{"formula": "β-KBiS2(10-10) surface", "case": "4.8 Å film", "xc": "PBE+D3", "theoretical smallest valence-to-conduction band gap at the same k-point [eV]": 0.461, "experiment": "bulk KBiS2 (alloy, Fm-3m): band gap = 1.23 eV (diffuse reflectance)"}
{"formula": "Tl3AsSe3", "sg": "R3m", "case": "neutral As self-interstitial (As_i), 28-atom cell", "xc": "DFT (PBE)", "theoretical max. energy gap near EF [eV]": 0.461, "theoretical electronic gap between occupied and empty levels [eV]": 0.000, "experiment": "undoped Tl3AsSe3 (R3m): band gap = 1.3 eV"}
{"formula": "cotunnite-type CaF2(0 1 0) surface", "case": "7.1 Å film", "xc": "HSEsol", "theoretical smallest valence-to-conduction band gap at the same k-point [eV]": 8.481, "experiment": "bulk CaF2 (Fm-3m): smallest direct gap = 12.1 eV (far-UV reflectance)"}
{"formula": "2H-SnS2", "sg": "P-3m1", "case": "nanosheet, 4 layers", "xc": "revPBE+D3(BJ)", "ionization energy [eV]": 6.5, "experiment": "SnS2 (P-3m1): ionisation energy = 6.44 eV (single crystal, 300 K, slight surface contamination, possible band bending, XPS)"}
{"formula": "GeBi2Te4", "case": "nanosheet, under +1% of biaxial strain in its plane", "xc": "DFT (PBEsol)", "electron affinity [eV]": 4.4}
{"formula": "HfTiCSi(1 0 0) surface", "sg": "Pmn2_1", "case": "6.1 Å film", "xc": "DFT (PBE)", "theoretical band-gap energy [eV]": 0.0}
{"formula": "B20 RuGe(0 0 1) surface", "sg": "P2_13", "case": "9.7 Å film", "xc": "r2SCAN meta-GGA", "remark": "doubtful: it includes the strain energy of another functional's geometry", "surface energy σ [J m-2]": 1.8}
{"formula": "NiAs-type NiBi", "sg": "P63/mmc", "case": "(10-10) surface, 14.2 Å film", "xc": "DFT (PBE)", "work function [eV]": 4.1}
{"formula": "Zr2SSe3", "sg": "Cm", "case": "sheet, 3 layers", "xc": "rev-vdW-DF2", "remark": "doubtful", "ionization energy [eV]": 5.8}
{"formula": "HfZr5Au2Ag(1 0 0) surface", "sg": "Fmm2", "case": "6.9 Å film", "xc": "DFT-LDA", "remark": "doubtful: it includes the strain energy of another functional's geometry", "surface energy σ [J m-2]": 2.1}
{"formula": "Al2PAs", "sg": "Cm", "xc": "mBJ", "theoretical max. energy gap near EF [eV]": 2.196, "theoretical electronic gap between occupied and empty levels [eV]": 2.196}
{"formula": "SrAgSF", "sg": "P4/nmm", "case": "(100) surface, 8.1 Å film", "xc": "HSE06@PBE", "theoretical band-gap energy [eV]": 1.9}
{"formula": "ZrTiNbN3", "sg": "Imm2", "xc": "r2SCAN meta-GGA", "volume [A^3/atom]": 11}
{"formula": "Al5PAs4", "sg": "I-4m2", "case": "(100) surface, 4.0 Å film", "xc": "DFT (PBEsol)", "surface energy σ [J m-2]": 0.7}
{"formula": "Y2ScInN4", "sg": "I-4m2", "case": "C dopant on a N site (C_N) (next to 1 In, 2 Sc and 3 Y), 1 in 16", "xc": "DFT (PBE)", "substitution energy [eV]": 3.3}
{"formula": "alpha-Sn", "sg": "Fd-3m", "xc": "r2SCAN meta-GGA", "unit-cell parameter a [Å]": 6.566, "experiment": "a = 6.46 Å (diamond, gray tin)"}
{"formula": "WSSe", "sg": "Cm", "xc": "rev-vdW-DF2", "E_form [eV per atom]": -0.8}
{"formula": "W6C5(1 1 0) surface", "sg": "C2/m", "case": "4.4 Å film", "xc": "r2SCAN meta-GGA", "work function [eV]": 4.3}
{"formula": "Sn3GeSe4", "sg": "Cm", "case": "nanosheet, 2 layers", "xc": "HSE06 hybrid DFT", "remark": "doubtful", "ionization energy [eV]": 3.9}
{"formula": "GaAlAsBi(11-20) surface", "sg": "R3m", "case": "10.5 Å film", "xc": "DFT-LDA", "mean distance to the closest neighbouring atom [Å]": 2.503, "slab thickness d between the centres of the outermost atoms [Å]": 9.420, "shortest interatomic distance [Å]": 2.416}
{"formula": "ZrSn2GeSi2N8", "sg": "Pm", "xc": "MACE-MPA-0 (machine-learned potential)", "remark": "doubtful: the cell and its end members may not have kept one structure", "E_mix (ref. Sn3GeSi2N8 and Zr3GeSi2N8, both Pm) [meV per atom]": 15.43}
{"formula": "YSc4Al2N7", "sg": "Cm", "case": "neutral Sc vacancy (site 4 of 4), 42-atom cell, from the pure elements", "xc": "DFT (PBE)", "remark": "doubtful: it includes the strain energy of another functional's geometry", "defect formation energy [eV]": 8.8}
{"formula": "ThCu2Ge2", "case": "(100) film, about 8 Å thick (on the ordered crystal's own axes), with Au for the outermost Cu", "xc": "DFT (PBEsol)", "mean distance to the closest neighbouring atom [Å]": 2.591, "geometric thickness (center to center of the outermost atoms) [Å]": 6.732, "distance from a substituted site to the nearest host atom in the film [Å]": 2.538}
{"formula": "InN", "case": "(11-20)-oriented slab, about 7 Å thick, with Sc for the outermost In", "xc": "DFT (PBEsol)", "theoretical smallest valence-to-conduction band gap at the same k-point [eV]": 1.428}